When spinel ZnIn₂O₄ (Fd3̄m, #227) is calculated with DFT-PBEsol (remark: doubtful), the static εr is 11.1.
When an atomically thin sheet of HfTaTe₄ (P2/m, #10) (1L) is calculated with r²SCAN+rVV10, the D(E) averaged from about 0.2 eV below to about 0.2 eV above EF is 0.464 states/eV per atom.
We ran DFT (r2SCAN) on the (010) surface of Na6ZnSn2 (C2/m) (11.0 Å film) and found that its surface energy σ is 0.42 J m-2.
When a neutral copper vacancy (16-fold site) in LuCu₅ (I4̄m2, #119) (-2% biaxial (001) strain, 24-atom supercell, Cu-rich conditions) is calculated with BLYP (remark: doubtful: it includes the strain energy of another functional's geometry), the formation energy is 0.99 eV.
When Al4PAs3 (I-42m) is calculated with DFT (r2SCAN), the calculated bandgap is 1.71 eV.
When the (001) facet of Ni₃In₂Bi₂ (C2/m, #12) (d_slab = 10.2 Å) is calculated with DFT-PBEsol, the surface energy σ is 0.70 J m-2.
We ran PBE+D3(BJ) on Li₄Zn₄As₃P (P4̄3m, #215) and found that its electron effective mass is 0.09 m_0.
When the (11-20) surface of MnZnOS (P3m1) (7.3 Å film) is calculated with PET-OMat-S (machine-learned potential), the surface energy σ is 0.43 J m-2.
We ran DFT (LDA) on a neutral Ge vacancy (site 5 of 6) in SnGe3 (P3m1) (32-atom cell) (remark: doubtful: a label or description may not fit the structure that was computed) and found that its D(E) averaged from about 0.4 eV below to about 0.4 eV above EF is 0.239 states/eV per atom.
We ran DFT-PBEsol on MnS (R3̄m, #166) and found that its unit-cell parameter a is 3.573 Å and its lattice parameter c is 8.652 Å.
We ran GFN1-xTB (tight binding) on an indium substitutional on silicon in zinc-blende SiGe (F4̄3m, #216) (6.25% In substitution) and found that its calculated largest gap near EF is 0.439 eV and its calculated HOMO-LUMO energy gap ΔEHL is 0.000 eV. When Si0.5Ge0.5 (alloy, amorphous) is measured, the optical gap is 1.43 eV (film, hydrogenated a-Si,Ge:H, about 50 at.% Ge, magnetron sputtered, Tauc plot).
When a neutral Mn vacancy in In2Mn2O7 (Fd-3m) (44-atom cell, from the pure elements) is calculated with DFT-PBE, the formation energy is 9.71 eV.
We ran PET-OMAD-S (machine-learned potential) on the (010) facet of SnGeSi₄ (Imm2, #44) (6.0 Å layer with hydrogen surface passivation) and found that its E_surf with the bulk solid and H₂ molecules as reference states is 0.195 J m-2.
We ran DFT-PBEsol on the (001) facet of Al₂SiO₅ (Cmcm, #63) (d_slab = 9.1 Å) and found that its E_vac − E_VBM is 7.98 eV.
We ran DFT-PBEsol on Be₄ReGa (F4̄3m, #216) and found that its D(E) averaged from about 0.4 eV below to about 0.4 eV above EF is 0.477 states/eV per atom.
We ran SevenNet-0 (machine-learned potential) on a niobium substitutional on hafnium in HfZrGeTiO₈ (I4̄, #82) (1-in-4 replacement) and found that its ΔE_sub is 3.30 eV.
We ran DFT-PBEsol on Sc₄AlGaN₆ (C2/m, #12) and found that its electron effective mass is 0.34 m_0.
When the (111) facet of PdTe₂ (Pa3̄, #205) (d_slab = 11.4 Å) is calculated with hybrid DFT (HSE06), the calculated bandgap is 0.00 eV. When bulk PdTe2 (C6, P-3m1) is measured, the band gap is 0 eV (a metal, no gap).
We ran DFT-PBEsol on ZnSiO3 (R32) and found that its unit-cell parameter a is 4.916 Å and its lattice parameter c is 12.78 Å.
When the (112̄0) facet of NaTaN₂ (R3̄m, #166) (d_slab = 6.2 Å) is calculated with DFT-PBEsol, the calculated smallest direct gap is 1.486 eV.
When NaLiMg2V2O8 (Amm2) is calculated with CHGNet 0.3.0 (machine-learned potential), the polycrystalline shear modulus in the Voigt-Reuss-Hill approximation is 24.78 GPa, the aggregate Young's modulus Y (VRH) is 66.71 GPa, the ω_max(Γ) of the simulation cell is 852.1 cm⁻¹, the ΔH_mix relative to LiMgVO₄ (Cmcm) and NaMgVO₄ (Cmcm) is 10.90 meV atom⁻¹, the ν_VRH is 0.346 and the polycrystalline longitudinal sound velocity is 5.857 km s⁻¹.
When the (110) surface of Cu (Fm-3m) (5.0 Å film) is calculated with LDA (VWN) (remark: doubtful), the D(E) averaged from about 0.2 eV below to about 0.2 eV above EF is 0.376 states/eV per atom.
We ran DFT-PBEsol on arsenopyrite FeAsS and found that its unit-cell parameter a is 5.655 Å, its length of lattice vector b is 5.587 Å, its lattice parameter c is 5.678 Å and its β (conventional cell) is 112.2 °. As measured, it has a = 5.761, b = 5.684, c = 5.767 Å (single crystal, 298 K, single-crystal X-ray diffraction, on the paper's own axes).
We ran DFT-PBE on ScInN2 (P3m1) and found that its unit-cell parameter a is 3.561 Å, its lattice parameter c is 5.552 Å, its density ρ is 5.113 g cm⁻³, its mean nearest-neighbour (NN) spacing is 2.129 Å and its average distance from In to its 4 nearest neighbors is 2.181 Å.